MACE-MPA-0+D3(BJ) (machine-learned potential) gives hexagonal Sc<sub>2</sub>CdSnO<sub>6</sub> (P-6m2, #187) (remark: without LO-TO splitting) a highest Γ-point phonon frequency of 624 cm⁻¹.
LDA predicts that tetragonal PbSnO<sub>2</sub> (P4mm, #99) (+3.6% biaxial strain parallel to (001), zero out-of-plane strain) (remark: without LO-TO splitting) has a highest Γ-point phonon frequency of 392 cm⁻¹.
LDA predicts that B2NAs (P-6m2) (remark: without LO-TO splitting) has a highest Γ-point phonon frequency of 1221 cm⁻¹.
PBE predicts that trigonal MgZnTe<sub>2</sub> (P3m1, #156) (remark: without LO-TO splitting) has a highest Γ-point phonon frequency of 251 cm⁻¹.
r2SCAN gives rhombohedral magnesium silicon nitride (R3m, #160) (remark: without LO-TO splitting) a highest Γ-point phonon frequency of 1066 cm⁻¹. In the lab, MgSiN2 (wurtzite-derived orthorhombic, Pna21) shows a highest zone-centre phonon of 1026 cm⁻¹ (powder, Raman).
revPBE gives trigonal GaBP<sub>2</sub> (P3m1, #156) (remark: without LO-TO splitting) a highest Γ-point phonon frequency of 689 cm⁻¹.
PBE gives rhombohedral Pb<sub>2</sub>SSe (R-3m, #166) (remark: without LO-TO splitting) a highest Γ-point phonon frequency of 182 cm⁻¹.
PBE gives trigonal carborundum (P3m1, #156) (under biaxial strain of +1.5% in the (0001) plane) (remark: without LO-TO splitting) a highest Γ-point phonon frequency of 895 cm⁻¹. When unstrained SiC (3-layer polytype, F-43m) is measured, the highest zone-centre phonon is 795 cm⁻¹ (Raman).
PBEsol predicts that tetragonal Y<sub>2</sub>ScAlN<sub>4</sub> (P4mm, #99) (remark: without LO-TO splitting) has a highest Γ-point phonon frequency of 786 cm⁻¹.
PBEsol predicts that tetragonal TiRu<sub>2</sub>Al (P4/mmm, #123) (+2% [001] uniaxial strain) (remark: without LO-TO splitting) has a highest Γ-point phonon frequency of 345 cm⁻¹.
PBEsol predicts that monoclinic Mg<sub>5</sub>Zn<sub>2</sub>O<sub>7</sub> (C2/m, #12) (uniaxially strained by +4.5% along [010], zero transverse strain) (remark: without LO-TO splitting) has a highest Γ-point phonon frequency of 558 cm⁻¹.
LDA predicts that tetragonal Cs<sub>2</sub>ZrBrI<sub>5</sub> (I4mm, #107) (remark: without LO-TO splitting) has a highest Γ-point phonon frequency of 220 cm⁻¹.
r2SCAN predicts that rhombohedral Sc<sub>3</sub>In<sub>2</sub>N<sub>5</sub> (R-3m, #166) (remark: without LO-TO splitting) has a highest Γ-point phonon frequency of 642 cm⁻¹.
PBEsol gives thortveitite-type magnesium diarsenate (-0.8% [100] uniaxial strain) (remark: without LO-TO splitting) a highest Γ-point phonon frequency of 975 cm⁻¹. Experimentally, unstrained Mg2As2O7 (C2/m) has a highest zone-centre phonon of 1006 cm⁻¹ (powder, highest infrared absorption maximum).
PBEsol gives rhombohedral elemental antimony (R-3m, #166) (remark: without LO-TO splitting) a highest Γ-point phonon frequency of 140 cm⁻¹. Measurements on it find a highest zone-centre phonon of 150.1 cm⁻¹ (rhombohedral beta-antimony, Raman microscopy).
MACE-MPA-0 (machine-learned potential) predicts that tetragonal KYTi<sub>2</sub>O<sub>6</sub> (P4/mmm, #123) (remark: without LO-TO splitting) has a highest Γ-point phonon frequency of 793 cm⁻¹.
MACE-MPA-0 (machine-learned potential) predicts that AlB2-type magnesium diboride (P6/mmm, #191) (remark: without LO-TO splitting) has a highest Γ-point phonon frequency of 584 cm⁻¹.
PET-OMat-S (machine-learned potential) predicts that In2GaPAs2 (Immm) (remark: without LO-TO splitting) has a highest Γ-point phonon frequency of 206 cm⁻¹.
GFN1-xTB (tight binding) gives orthorhombic titanium(IV) oxide (Pnma, #62) (shear strain of +0.75% between the [100] and [001] directions) (remark: doubtful: it relaxed to a cell whose proportions differ from the given one's by over 8%; without LO-TO splitting) a highest Γ-point phonon frequency of 818 cm⁻¹. When unstrained TiO2 (rutile, P42/mnm) is measured, the highest zone-centre phonon is 826 cm⁻¹ (B2g, highest Raman-active mode).
MACE-MPA-0 (machine-learned potential) gives trigonal RuNb<sub>2</sub>N<sub>3</sub> (P-3m1, #164) (remark: without LO-TO splitting) a highest Γ-point phonon frequency of 403 cm⁻¹.
MACE-MPA-0 (machine-learned potential) predicts that monoclinic Pd<sub>2</sub>Ni<sub>6</sub>GeSi<sub>7</sub> (Pm, #6) (remark: without LO-TO splitting) has a highest Γ-point phonon frequency of 370 cm⁻¹.
PBE+D3(BJ) predicts that hexagonal WMo<sub>3</sub>S<sub>8</sub> (P-6m2, #187) (remark: without LO-TO splitting) has a highest Γ-point phonon frequency of 468 cm⁻¹.
GFN1-xTB (tight binding) gives orthorhombic ZrV<sub>4</sub>N<sub>5</sub> (Immm, #71) (remark: doubtful: it relaxed to a cell whose proportions differ from the given one's by over 8%; without LO-TO splitting) a highest Γ-point phonon frequency of 772 cm⁻¹.
MACE-MPA-0 (machine-learned potential) predicts that In2GaAl4P7 (Imm2) (remark: without LO-TO splitting) has a highest Γ-point phonon frequency of 430 cm⁻¹.